First-principles data

- tetragonal Ca3Ti2O7 [I4/mmm]: mTASK calculated E_g (direct) 3.319 eV; vs expt.: Ca3Ti2O7 (Cmc21): band gap 3.94 eV (single crystal, 300 K, optical absorption)
- rhombohedral MoTa2VC3 [R3m]: PBEsol calculated E_g 0.00 eV
- Al4PtNi [P2/m]: LDA cell volume per atom 13.8 Å³ per atom
- rhombohedral InGa5Sb6 [R3], (0001) plane strained biaxially by +1%: PBEsol (remark: without LO-TO splitting) top zone-centre optical mode 211 cm^-1
- HgIn2SnI4 [C2/m]: r2SCAN+SOC (remark: doubtful) hole effective mass (harmonic mean over directions) 0.381 m_e
- cubic Li3Tl [Fm-3m], under an applied pressure of 3 GPa: r2SCAN unit cell dimension a 6.427 Å, mass per unit volume 5.635 g/cc, mean nearest-neighbor separation 2.783 Å, smallest first-neighbour distance of thallium 2.783 Å, longest Tl bond length in the first coordination shell 2.783 Å, ΔV/V -9.369 %; vs expt.: Li3Tl (Fm-3m) at ambient pressure: a = 6.671 Å (diffraction)
- rhombohedral YHfP2 [R-3m]: PBEsol elastic modulus C13 86.29 GPa, elastic modulus C33 191.6 GPa, elastic modulus C44 105.6 GPa, polarization-averaged intraband plasma energy 5.247 eV, ω_p (basal plane) 5.292 eV, intraband plasma energy for polarisation parallel to the c axis 5.156 eV
- tetragonal BaAuZnGa2 [I-4m2]: rMS-RPBEl enthalpy of formation -0.46 eV/atom
- cubic ScZrIr2 [Fm-3m]: HSE06 density of states N(E) averaged over approximately E_F ± 0.2 eV 0.663 states/eV per atom, average band velocity magnitude at E_F 5.197 10⁵ m/s
- rhombohedral Zn3Hg2Te5 [R3m]: HSE06 calculated E_g (direct) 0.950 eV, hole effective mass (harmonic mean over directions) 0.172 m_e
- akimotoite (MgSiO3), -0.75% uniaxial strain parallel to [1-100]: BLYP calculated E_g 6.49 eV; vs expt.: unstrained MgSiO3 (enstatite, Pbca): band gap 8.8 eV (300 K, normal-incidence specular reflectance)
- monoclinic Ga2S2Te [Cc], +1.5% uniaxial strain parallel to [100]: PBEsol E_strain 0.875 meV per atom, uniaxial stress (tension positive) 0.723 GPa
- Mn2CoGe [F-43m], +3% shear strain between [110] and [001]: r2SCAN (remark: doubtful: the run may have ended in a false, metastable or unconverged electronic or spin state; without LO-TO splitting) top zone-centre optical mode 280 cm^-1
- orthorhombic Gd2CoIr5Pt4 [Immm]: PBEsol bulk modulus B 227 GPa
- tetragonal LiY2AuO2Te2 [P-4m2]: HSE06 lowest ω_opt(Γ) (< 0 if imaginary) 35.13 cm^-1
- tetragonal WNi6Zn [P4/mmm], +2% (001) biaxial strain, out-of-plane dimension fixed: PET-OMat-S (machine-learned potential) lowest ω_opt(Γ) (< 0 if imaginary) 121.8 cm^-1
- rhombohedral BaAu3Si [R3m]: r2SCAN+SOC cell volume per atom 23.1 Å³ per atom
- tetragonal Al6PAs5 [P-4m2], under an applied pressure of 1 GPa: HSE06 calculated E_g (direct) 2.097 eV
- orthorhombic TiTaNi [Fmmm]: HSE06 (remark: doubtful: it includes the strain energy of another functional's geometry) enthalpy of formation -0.22 eV/atom
- tetragonal HfCuAl [P4/nmm], in the HfCuSn lattice: r2SCAN (remark: doubtful: two programs disagree under PBEsol) ρ × λ parallel to the c axis 27.55 10⁻¹⁶ Ω m²
- Hf2Cr3Mn [R-3m], +1.2% uniaxial strain along [11-20]: PBEsol (remark: without LO-TO splitting) top zone-centre optical mode 359 cm^-1
- orthorhombic WPd2 [Immm], (001) plane strained biaxially by +2%: PBEsol density of states N(E) averaged over approximately E_F ± 0.2 eV 0.581 states/eV per atom, average band velocity magnitude at E_F 5.020 10⁵ m/s, E_strain 18.48 meV per atom, mean in-plane stress (negative in compression) 9.781 GPa
- ZrZnGa [C2/m], on the lattice of ZrAuGa: AM05 density of states N(E) averaged over approximately E_F ± 0.2 eV 0.379 states/eV per atom
- monoclinic SnSi5As8 [Pm]: PET-MAD-S 1.6 (machine-learned potential) lowest ω_opt(Γ) (< 0 if imaginary) -79.97 cm^-1
- TiHfO4 [I41/a], on the lattice of TiGeO4: SevenNet-0 (machine-learned potential) lowest ω_opt(Γ) (< 0 if imaginary) 100.1 cm^-1
- cubic Lu3AlC [Pm-3m], in the Y3AlC lattice: r2SCAN lowest ω_opt(Γ) (< 0 if imaginary) 81.73 cm^-1
- trigonal CsInBiH [P3m1]: r2SCAN (remark: doubtful: the gap is so narrow that the bands may be inverted) conduction-band effective mass 0.03 m_e
- tetragonal Ta2Pb [I4/mmm]: HSE06 elastic modulus C13 106.8 GPa, elastic modulus C33 267.0 GPa, elastic modulus C44 94.18 GPa, Poisson's ratio (Hill) 0.279, polycrystalline longitudinal sound velocity 4.170 km/s, v_t (polycrystal) 2.308 km/s
- cubic Rh2CuV [Fm-3m], in the Rh2CuPb lattice: PBEsol average band velocity magnitude at E_F 2.134 10⁵ m/s
- orthorhombic BaAgAuTe2 [Cmme]: B1WC calculated E_g 1.34 eV
- orthorhombic TaTiW6 [Cmmm]: r2SCAN+SOC density of states N(E) averaged over approximately E_F ± 0.2 eV 0.572 states/eV per atom
- La2Ni2Al [Immm]: PBEsol (remark: without LO-TO splitting) top zone-centre optical mode 276 cm^-1